Be$_{2}$TeSe (I$\bar{4}$2d) / HSE06 / calculated bandgap: 2.94 eV
MgTa2O6 (P42/mnm) / HSEsol / calculated bandgap: 4.45 eV [expt.: band gap = 4.28 eV (absorption edge in optical transmission)]
NaCu2Te2 (P-3m1) / r2SCAN+rVV10 / calculated bandgap: 0.00 eV
AgMg$_{2}$AlTe$_{4}$ (I$\bar{4}$2m) / HSE06 / calculated bandgap: 2.63 eV
Sr$_{2}$Ga$_{6}$O$_{11}$ (Pnnm) / PBE0 / calculated bandgap: 5.24 eV
Sr$_{3}$W$_{2}$O$_{9}$ (C2/c) / r2SCANh / calculated bandgap: 4.17 eV
Mg2NbN3 (C2/m) / HSEsol / calculated bandgap: 1.80 eV
SrCaCd (P4/nmm) / r2SCAN+rVV10 / calculated bandgap: 0.00 eV
ZnAl2O4 spinel (Fd-3m) / DD-r2SCANH with spin-orbit coupling / calculated bandgap: 7.75 eV
Zr$_{3}$BiTe (P2$_{1}$/m) / r2SCAN+rVV10 / calculated bandgap: 0.00 eV
HfMo2O8 (C2/m) / HSE06 / calculated bandgap: 4.42 eV
Na2ZrSe3 (C2/m) / QSGW / calculated bandgap: 2.95 eV
MgZnTeS (R3m) / r2SCAN+rVV10 / calculated bandgap: 2.07 eV
Ni$_{3}$InSnSe$_{2}$ (R$\bar{3}$m) / r2SCAN+rVV10 / calculated bandgap: 0.00 eV
Y$_{3}$ScO$_{6}$ (Ia$\bar{3}$) / DD-r2SCANH with spin-orbit coupling / calculated bandgap: 6.43 eV
KIr2O6 (P-31m) / r2SCAN / calculated bandgap: 0.00 eV